DFT results

TiAu2 (space group I4/mmm) / DFT-PBEsol / volume 16 Å³ per atom [observed: volume 16.74 Å³/atom (diffraction)]
Hf2Zr2S4TeSe3, atomically thin sheet / DFT-HSE06 / electron affinity 5.0 eV
TaGe2, (0001)-cut slab, about 9 Å thick, with aluminum in place of the outermost germanium / DFT-PBEsol / work function 4.2 eV
PdCoOSe(11-20) surface (space group R3m), slab thickness = 4.8 Å / DFT (LDA) / density of states within about 0.2 eV of the Fermi level 1.152 states/eV per atom
SrIn2P2 (space group P63/mmc), (11-20) surface, 8.2 Å film / DFT-PBE (remark: doubtful: it includes the strain energy of another functional's geometry) / surface energy 0.8 J/m²
CuBS2 (space group I-42d), (110) surface, 7.0 Å film / DFT-HSE06 / computed smallest direct gap 2.624 eV [observed: bulk CuBS2 (I-42d): band gap 3.61 eV (powder, UV-Vis diffuse reflectance)]
LiH (space group Fm-3m), (110) surface, 14.1 Å film / DFT-PBE / surface energy 0.8 J/m²
LiPt2Sn (space group P6_3/mmc), substitutional indium on the lithium site, 1 out of 8 / PET-OMat-S (machine-learned potential) / substitution energy 0.2 eV
MgCd3Se2Te2 (space group Pm) / DFT-PBEsol / lattice constant a 7.236 Å / lattice constant b 4.425 Å / lattice constant c 7.645 Å / density 5.256 g/cm³ / mean distance to the nearest neighbour 2.654 Å / mean distance from Te to its 4 nearest neighbours 2.766 Å
Sc2GaAlS6 (space group Cm) / DFT-PBEsol / energy of formation -1.3 eV per atom
ordered GaTe0.5Se0.5, substitutional cadmium on the gallium site (next to 1 Ga and 3 Te) in a sheet, x_Cd = 5.56% / DFT-PBEsol (remark: doubtful) / work function 5.5 eV
NdMn6Si6 (space group P6/mmm) / DFT (LDA) / net moment 0.2 μB per atom
TiCu (space group Pnma) / PET-OMAD-S (machine-learned potential) / lowest optical phonon at the zone centre (negative if imaginary) 35.40 cm⁻¹
ordered Al0.25Ga0.75N(010) surface (space group Cm), slab thickness = 4.7 Å / HSEsol / electron affinity 3.7 eV
WSeTe (space group P63mc), neutral W vacancy, 24-atom cell, from the pure elements / rev-vdW-DF2 / defect formation energy 3.0 eV
In2NSb(11-20) surface (space group R3m), slab thickness = 7.8 Å / DFT-PBE / work function 4.2 eV
Ni3PdSiGe3 (space group Pm) / optB86b-vdW (remark: doubtful: it includes the strain energy of another functional's geometry) / energy of mixing from Pd4SiGe3 and Ni4SiGe3 in the P21/m structure 17.20 meV/atom
PtPd2Hg (space group C2/m) / DFT-PBE / lattice constant a 9.305 Å / lattice constant b 2.908 Å / lattice constant c 5.009 Å / density 15.16 g/cm³ / mean distance to the nearest neighbour 2.814 Å / β of the conventional cell 100.3 °
Sr2ZrRuO6 (space group I4/m), substitutional nitrogen on the oxygen site (6-fold site), x_N = 16.7% / DFT-r2SCAN / density of states within about 0.4 eV of the Fermi level 0.126 states/eV per atom / spin polarisation near the Fermi level 58.35 % / net spin moment of the cell 2.962 μB / largest spin moment on one atom 1.771 μB
CuInO2(11-20) surface (space group P3m1), slab thickness = 5.1 Å / DFT-PBEsol / density of states within about 0.2 eV of the Fermi level 0.569 states/eV per atom
CrOBr, atomically thin sheet / DFT-r2SCAN / largest spin moment on one atom 2.896 μB
Rb4Pd3Ni3S8 (space group C2), substitutional gallium on the nickel site (site 3 of 3), 1 out of 6 / DFT-PBE (remark: doubtful) / substitution energy 0.9 eV
InGa2AlAs4(11-20) surface (space group R3m), slab thickness = 6.2 Å / AM05 / electron affinity 4.6 eV
TiGaCl6 (space group R3) / rVV10 / energy of formation -1.5 eV per atom
Ag2CuSn (space group Pmmn) / DFT-PBE / density of states within about 0.2 eV of the Fermi level 0.297 states/eV per atom
TiNi2Al (space group Fm-3m), (110) surface, 6.3 Å film / PET-OMat-S (machine-learned potential) / surface energy 1.8 J/m²
GeAsSe, sheet / DFT-r2SCAN / electron affinity 3.7 eV
pyrite-type SiP2(001) surface, slab thickness = 11.4 Å / MS2 / electron affinity 5.0 eV
In3GaP4 (space group Amm2), Sn substituting for In (site 2 of 2), 1 in 12 / MACE-MPA-0 (machine-learned potential) / substitution energy 0.6 eV
SnGe2O6 (space group C2) / DFT-PBE / mean electronic relative permittivity 3.292 / long-wavelength refractive index (mean over directions) 1.814
ordered Sc0.5In0.5N(110) surface (space group P4/mmm), slab thickness = 11.3 Å / DFT-PBE / computed band gap 0.2 eV
1T'-MoTe2, atomically thin sheet, thickness of 2 layers / DFT (LDA) / density of states within about 0.2 eV of the Fermi level 0.268 states/eV per atom